First-principles data

When a neutral yttrium vacancy (VY) (next to 1 Ir and 5 Te) in IrY4Te3 (space group Cmmm) (32-atom cell) is calculated with DFT-PBEsol, the density of states within about 0.4 eV of the Fermi level is 0.572 states/eV per atom. We ran v2-sregTM on NbMoCu2Al8 (space group P312) and found that its density of states within about 0.4 eV of the Fermi level is 0.603 states/eV per atom. We ran r2SCAN+rVV10 on a neutral yttrium-on-nickel antisite defect (YNi) (site 2 of 4) in AgNi8Y3 (space group Cm) (36-atom cell) and found that its density of states within about 0.4 eV of the Fermi level is 0.715 states/eV per atom. We ran DFT-PBEsol on a neutral aluminum vacancy (VAl) in Al2In3As5 (space group C2/m) (30-atom cell) and found that its density of states within about 0.4 eV of the Fermi level is 0.502 states/eV per atom. When MoCr6V5Ge4 (space group C2) is calculated with DFT-r2SCAN, the density of states within about 0.4 eV of the Fermi level is 0.556 states/eV per atom and the energy of mixing from Cr3Mo3Ge2 and V3Cr3Ge2 in the R32 structure is -1.985 meV/atom. When 6H-BaFeO3 (space group P63/mmc) is calculated with MVS, the density of states within about 0.4 eV of the Fermi level is 0.305 states/eV per atom, the spin polarisation near the Fermi level is 14.17 % and the largest spin moment on one atom is 3.861 μB. When a neutral Sb vacancy in Ag6SnSb (space group P4/mmm) (32-atom cell) is calculated with DFT (LDA), the density of states within about 0.4 eV of the Fermi level is 0.307 states/eV per atom. We ran r2SCAN+SOC on Ta3Ti5N4 (space group P4mm) and found that its density of states within about 0.4 eV of the Fermi level is 0.635 states/eV per atom. When a neutral copper vacancy (VCu) (next to 10 Zn) in Zn9Cu3Mg (space group P-1) (26-atom cell) is calculated with DFT-HSE06, the density of states within about 0.4 eV of the Fermi level is 0.213 states/eV per atom. We ran DFT (LDA) on aluminum at the tin position (AlSn) in Sn2TaS4Se2 (space group P-3m1) (1 in 8) and found that its density of states within about 0.4 eV of the Fermi level is 0.346 states/eV per atom. We ran DFT-r2SCAN on Sc substituting for Ca in CaYPd4In2 (space group P-6m2) (1 in 4) and found that its density of states within about 0.4 eV of the Fermi level is 0.503 states/eV per atom. We ran r2SCAN-L on a neutral zinc vacancy (VZn) in Al2ZnNi5 (space group Cmmm) (32-atom cell) and found that its density of states within about 0.4 eV of the Fermi level is 0.631 states/eV per atom. When C substituting for N (site 3 of 4) in NbW3Al2N6 (space group R3) (5.56% C) is calculated with r2SCAN+SOC (remark: doubtful: the cells may differ in a second way, such as a distortion that only some of them made, so their differences needn't come from the stated change), the density of states within about 0.4 eV of the Fermi level is 0.259 states/eV per atom. When a neutral magnesium-on-copper antisite defect (MgCu) in CuMgSb (space group Cmc2_1) (24-atom cell) is calculated with DFT-PBEsol, the density of states within about 0.4 eV of the Fermi level is 0.205 states/eV per atom. When gold at the nickel position (AuNi) in Al2Cu8NiRu (space group P3m1) (1 in 4) is calculated with r2SCAN+rVV10, the density of states within about 0.4 eV of the Fermi level is 0.497 states/eV per atom. When Al3IrHf2 (space group P6_3/mmc) is calculated with r2SCAN+rVV10, the density of states within about 0.4 eV of the Fermi level is 0.746 states/eV per atom. We ran optPBE-vdW on Hf5ZnSb3 (space group P63/mcm) and found that its density of states within about 0.4 eV of the Fermi level is 0.481 states/eV per atom. When In substituting for Sn in VPd9Sn2 (space group P4/mmm) (1 in 4) is calculated with DFT-PBEsol, the density of states within about 0.4 eV of the Fermi level is 0.553 states/eV per atom, the spin polarisation near the Fermi level is 30.84 % and the largest spin moment on one atom is 0.763 μB. We ran DFT-r2SCAN on Mo substituting for W (site 1 of 2) in TaW4N5 (space group Cm) (1 in 12) and found that its density of states within about 0.4 eV of the Fermi level is 0.451 states/eV per atom. When Fe substituting for Co (site 2 of 3) in Ti2Co3Sn2 (space group R3m) (1 in 12) is calculated with r2SCAN+rVV10 (remark: doubtful: the run may have ended in a false, metastable or unconverged electronic or spin state), the density of states within about 0.4 eV of the Fermi level is 0.490 states/eV per atom, the spin polarisation near the Fermi level is 32.99 %, the net spin moment of the cell is 3.145 μB and the largest spin moment on one atom is 1.518 μB. We ran SG4 on a neutral rhodium vacancy (VRh) (site 4 of 4) in CuRh9Ti2 (space group P4/mmm) (48-atom cell) and found that its density of states within about 0.4 eV of the Fermi level is 0.979 states/eV per atom. We ran DFT-PBEsol on beryllium at the gold position (BeAu) (next to 10 Au and 2 Sn) in zeta′-SnAu5 (1 in 20) and found that its density of states within about 0.4 eV of the Fermi level is 0.281 states/eV per atom. We ran r2SCAN+rVV10 on Y4CoCu3 (space group Pmm2) and found that its density of states within about 0.4 eV of the Fermi level is 0.797 states/eV per atom. When a neutral silicon vacancy (VSi) in Sc3Si2 (space group P4/mbm) (30-atom cell) is calculated with DFT-r2SCAN, the density of states within about 0.4 eV of the Fermi level is 0.846 states/eV per atom. We ran DFT-PBEsol on iron monoboride (FeB) (space group Cmcm) and found that its density of states within about 0.4 eV of the Fermi level is 0.784 states/eV per atom, its spin polarisation near the Fermi level is -51.45 % and its largest spin moment on one atom is 1.175 μB. In experiments on FeB (Pnma), the ordered moment is 1.1 μB (for Fe, 4 K, magnetisation). When Al3Zn4AuLa2 (space group P-4m2) is calculated with DFT-HSE06, the density of states within about 0.4 eV of the Fermi level is 0.396 states/eV per atom. When Pd4Ni3La2 (space group Fmmm) is calculated with DFT-PBEsol, the density of states within about 0.4 eV of the Fermi level is 0.898 states/eV per atom. We ran DFT-PBEsol on WNb2Si3Ge3 (space group C2) and found that its density of states within about 0.4 eV of the Fermi level is 0.329 states/eV per atom, its shear modulus (Hill average) is 138.2 GPa, its Young's modulus (Hill average) is 331.7 GPa, its highest zone-centre vibration of the computed cell is 371.7 cm⁻¹, its energy of mixing from Nb2WSi6 and Nb2WGe6 in the C222 structure is 23.94 meV/atom and its Poisson's ratio (Hill average) is 0.201. When strontium at the barium position (SrBa) in AuPt2Ba6 (space group P-31m) (1 in 18) is calculated with DFT-PBEsol, the density of states within about 0.4 eV of the Fermi level is 0.648 states/eV per atom. We ran DFT-PBEsol on tin at the aluminum position (SnAl) in AlCu3Ni4 (space group Pmm2) (1 in 4) and found that its density of states within about 0.4 eV of the Fermi level is 0.840 states/eV per atom. We ran vdW-DF3-opt2 on neutral hydrogen in an interstitial position (H(i)) in yttrium monocarbide (YC) (space group C2/m) (24-atom cell) and found that its density of states within about 0.4 eV of the Fermi level is 0.488 states/eV per atom. When lanthanum at the scandium position (LaSc) in Ir7Sc4Ge6 (space group Im-3m) (1 in 8) is calculated with r2SCAN-L, the density of states within about 0.4 eV of the Fermi level is 0.392 states/eV per atom.